rVV10 predicts that MoVTe4 (space group P-6m2) has a minimum optical phonon frequency ω_min at the Γ point (imaginary modes negative) of 22.14 cm⁻¹.
r²SCAN+D3(BJ) gives BaSeSO6 (space group R3) (biaxially strained by -0.8% in the (0001) plane) a V/N of 21.7 Å³/atom.
HSE06 hybrid DFT predicts that ordered Mg0.2Cd0.8S0.4Se0.6 (space group R3m) has an elastic stiffness c13 of 36.05 GPa, an elastic stiffness c33 of 88.51 GPa, an elastic stiffness c44 of 15.12 GPa, a Voigt-Reuss-Hill Poisson ratio ν_VRH of 0.351, a longitudinal sound velocity vl (polycrystalline) of 4.007 km/s and a polycrystalline transverse sound velocity of 1.921 km/s.
HSE06 hybrid DFT predicts that silver aluminum diselenide (space group P3m1) (under uniaxial strain of +1.5% in the [1-100] direction, other dimensions fixed) has a calculated energy band gap of 1.84 eV. In the lab, unstrained AgAlSe2 (I-42d) shows a band gap of 2.55 eV.